Calculated properties

Q: What does r2SCAN+U give for Ba<sub>2</sub>Sr<sub>2</sub>NiO<sub>5</sub> [#166]?
A: The mean atomic volume is 16.7 A^3/atom.

Q: What does r2SCAN+U give for CoPdCl<sub>4</sub> [#11]?
A: The mean atomic volume is 22.7 A^3/atom.

Task: estimate the r2SCAN+rVV10 result for BaPdS6 [P42/m].
Answer: mean atomic volume 25.0 A^3/atom

Task: estimate the r2SCANh result for Be<sub>2</sub>GeSiN<sub>4</sub> [#6].
Answer: mean atomic volume 8.7 A^3/atom

Task: estimate the PBE result for Mg2Zr5O12 [P-1].
Answer: mean atomic volume 12.0 A^3/atom

Task: estimate the PBE result for niggliite (PtSn).
Answer: mean atomic volume 20.9 A^3/atom
As measured, it has a volume of 19.91 Å³/atom (diffraction).

Task: estimate the PBE result for Li2VCl4 [Imma].
Answer: mean atomic volume 20.3 A^3/atom

Q: What does r2SCAN give for Sr<sub>2</sub>MnRuO<sub>6</sub> [#87]?
A: The mean atomic volume is 11.8 A^3/atom.